EuMnSbF (P4/nmm): calculated and measured properties

Volume
- calculated, r2SCAN: 21.38 Å³/atom
- calculated, r²SCAN+rVV10: 20.89 Å³/atom
- expt.: 21.93 Å³/atom (293 K, diffraction)